Simulation summary

When CsBa3Sc12Ge4N9 (P4/nmm, #129) is calculated with r2SCAN meta-GGA (remark: the magnetic order is undecided), the largest atomic moment is 0.06 μB, the magnetisation is 0.01 T and the size of the spin polarisation at Fermi level is 29 %.

When Sr12IrTa7O32 (P1) is calculated with HSE06 hybrid DFT (remark: the magnetic order is undecided), the largest atomic moment is 0.82 μB and the magnetisation is 0.03 T.

We ran r2SCAN meta-GGA on Fe3InTe3 (P21/m) (remark: the magnetic order is undecided) and found that its largest atomic moment is 2.98 μB, its magnetisation is 0.65 T, its size of the spin polarisation at Fermi level is 6 % and its lead of parallel spins over the best other order is 1 meV per magnetic atom.

We ran r2SCAN+U on Ba2Fe2GeO7 (P2_12_12_1, #19) and found that its largest atomic moment is 3.75 μB, its magnetisation is 0.00 T and its lead of parallel spins over the best other order is -125 meV per magnetic atom.

When UBC (Cmcm) is calculated with r2SCAN meta-GGA, the largest atomic moment is 1.00 μB, the magnetisation is 0.00 T and the size of the spin polarisation at Fermi level is 0.00 %.

We ran r2SCAN+rVV10 on K8H3O (R-3m, #166) and found that its largest atomic moment is 0.01 μB, its magnetisation is 0.01 T and its size of the spin polarisation at Fermi level is 20 %.

We ran r2SCAN meta-GGA on Sc4TcPt11 (I4/mmm, #139) and found that its largest atomic moment is 1.28 μB, its magnetisation is 0.00 T, its size of the spin polarisation at Fermi level is 0.00 % and its lead of parallel spins over the best other order is -15 meV per magnetic atom.

When Na5Ca7Co4N12 (Pm) is calculated with r2SCAN meta-GGA (remark: the magnetic order is undecided), the largest atomic moment is 1.67 μB, the magnetisation is 0.03 T and the lead of parallel spins over the best other order is -22 meV per magnetic atom.

Experimentally, CuO (C2/c) has an ordered moment of 0.64 μB (for Cu). We ran r2SCAN+U+rVV10 on CuO (P-1) and found that its largest atomic moment is 0.68 μB, its magnetisation is 0.00 T and its lead of parallel spins over the best other order is -63.3 meV per magnetic atom.

We ran r2SCAN meta-GGA on Cu3Re2O9 (P-1, #2) and found that its largest atomic moment is 0.43 μB, its magnetisation is 0.06 T, its size of the spin polarisation at Fermi level is 100 % and its lead of parallel spins over the best other order is 8 meV per magnetic atom.

When LiCo14Ni6 (P-3m1, #164) is calculated with r2SCAN meta-GGA (remark: the magnetic order is undecided), the largest atomic moment is 1.93 μB, the magnetisation is 1.52 T, the size of the spin polarisation at Fermi level is 54 % and the lead of parallel spins over the best other order is 0.0 meV per magnetic atom.

We ran r2SCAN meta-GGA on CaCo3O6 (Cmcm, #63) (remark: the magnetic order is undecided) and found that its largest atomic moment is 0.25 μB, its magnetisation is 0.00 T, its size of the spin polarisation at Fermi level is 0.00 % and its lead of parallel spins over the best other order is -1 meV per magnetic atom.